Computed values

Crystal, Space group, Case, experiment, Theory, Result
cubic TiPtSi, "F-43m, No. 216", temperature: 300, -, r²SCAN+rVV10, "κ_L along the highest-κ direction at room temperature (r2SCAN, BTE) 30.37 W m⁻¹ K⁻¹; mean κ_lat at room temperature with no phonon–isotope scattering (r2SCAN phonon BTE) 31.79 W m⁻¹ K⁻¹; four-phonon contribution to the total scattering rate of heat-carrying phonons at room temperature (dispersion-corrected r2SCAN) 3.0 %; cutoff MFP giving half of the total lattice thermal conductivity at room temperature by the BTE with the r2SCAN meta-GGA 110.9 nm; r2SCAN phonon thermal conductivity in the a direction at room temperature from Boltzmann transport theory 30.37 W m⁻¹ K⁻¹; κ_ph(300 K) parallel to b from the Peierls–Boltzmann equation at the r²SCAN level 30.37 W m⁻¹ K⁻¹"
Al4Si, I4/m, -, -, linear response in r²SCAN, dimensionless e-ph coupling constant 0.67
orthorhombic Li₂CuNbSe₂S₂, "Cmm2, No. 35", -, -, r2SCAN, formation energy -1.05 eV per atom
hexagonal Zr₆BeB₁₁, "P-62m, No. 189", (30-34) slab, -, r2SCAN, work function 3.75 eV
cubic ZnIr₂Te₄, "Fd-3m, No. 227", "gap: G0W0, wavelength: 365, period: 100, width: 30, height: 150", -, "Meep, on r²SCAN+rVV10 with the gap of G0W0 from r²SCAN", wire-grid polarisation extinction ratio for 365 nm light 30.9 dB; 365 nm transmittance as a wire-grid polarizer 65 %
alpha-beryllium oxide, -, -, "shear modulus 161.8 GPa (bromellite, ultrasonic), Young's modulus 386 GPa (powder, 273 K, resonant vibration data from the literature)", r2SCAN, modulus of rigidity 167 GPa; Young's modulus (Y) 402 GPa
orthorhombic AgIn₂AsS₂, "Cmc2₁, No. 36", -, -, r2SCAN, total magnetic moment per atom 0.00 μB per atom
cubic thallium niobate, "Fd-3m, No. 227", -, -, r²SCANh, optical dielectric constant 6.54; lowest optical phonon frequency at Γ -118 cm⁻¹; ω_max(Γ) with LO–TO splitting 849 cm⁻¹
orthorhombic sulfur dioxide, "Aea2, No. 41", -, "volume 18.45 Å³/atom (143 K, diffraction)", r²SCAN+rVV10, mean atomic volume 17.0 Å³ per atom
orthorhombic NiGeTe, "Pbca, No. 61", -, -, r2SCAN, formation energy -0.18 eV per atom
AlVO4, Imma, -, -, HSE06, calculated smallest direct gap 2.65 eV
tetragonal Nb₅SiBi₂, "I4/mcm, No. 140", gap: HSE06, -, "Meep, on r²SCAN", mask's best-focus shift between two pitches 6.6 nm; dense L/S contrast of the mask 93.8 %
rhombohedral B₆TeO₁₂, "R-3, No. 148", -, -, HSE06, calculated band gap E_g 5.60 eV
monoclinic CaB₂C₁₆, "Cm, No. 8", -, -, "r²SCAN, at 300 K with vibrations", r2SCAN volume at room temperature including vibrational effects 11.64 Å³ per atom
monoclinic ThBeAs₂, "P2₁/c, No. 14", -, -, r2SCAN, formation energy -0.87 eV per atom
HgGeSe, P21/m, (100) surface, -, r²SCAN+rVV10, γ_surf 0.37 J m-2
Li5Ir4F, P63/mmc, -, -, r²SCAN+rVV10, mean atomic volume 12.0 Å³ per atom
rhombohedral PTeI, "R3m, No. 160", -, -, HSE06+D3, optical dielectric constant 17.57; lowest optical phonon frequency at Γ 86 cm⁻¹; ω_max(Γ) with LO–TO splitting 345 cm⁻¹
rhombohedral Ba₂PI, "R-3m, No. 166", -, density 4.48 g/cm³ (anti-α-NaFeO2 type), r²SCAN+rVV10, density 4.50 g/cc; energy relative to competing phases -84 meV atom⁻¹; E_coh 4.07 eV per atom
cubic Rb₂Ba₂Mg₇Ga₄F₂₄, "Fd-3m, No. 227", -, -, r2SCAN, formation energy -3.35 eV per atom
rhombohedral MgW₆O₁₂, "R3, No. 146", -, -, PBEsol, mean atomic volume 12.8 Å³ per atom
trigonal Bi₂Te, "P-3m1, No. 164", -, -, r2SCAN, density 8.89 g/cc; energy relative to competing phases 161 meV atom⁻¹; E_coh 2.27 eV per atom; electronic DOS g(E_F) 0.63 per eV per atom
rhombohedral Ga₁₉Sb₁₅P₄, "R3, No. 146", temperature: 300, -, "Boltzmann equation in PET-MAD, on a structure that the potential relaxed and DFT didn't", "κ_C/(κ_P + κ_C) at room temperature (phonon BTE, ML potential) 1.75 %; fraction of the scattering of heat-carrying phonons arising from four-phonon (4ph) processes at room temperature in a Boltzmann transport calculation with a machine learning interatomic potential (MLIP) 9.5 %; Λ_50 at room temperature (phonon BTE, MLIP) 427.8 nm; lattice thermal conductivity along the a axis at room temperature from the Boltzmann transport equation with a machine learning interatomic potential 14.35 W m⁻¹ K⁻¹; lattice contribution to the thermal conductivity along b at room temperature (Boltzmann transport, ML interatomic potential) 14.35 W m⁻¹ K⁻¹; lattice thermal conductivity along the c axis at room temperature (BTE, MLIP) 13.54 W m⁻¹ K⁻¹"
cubic Mg₄HfN₄, "P-43m, No. 215", -, -, G0W0 from r²SCAN, G0W0 onset of fast impact ionisation for electrons 6.9 eV; calculated G0W0 quasiparticle gap used in the ionisation rate calculation 3.89 eV; G0W0 onset energy for rapid impact ionization by hot holes 12.6 eV; G_0W_0 lifetime τ_e at E − E_CBM = 15 eV 0.71 fs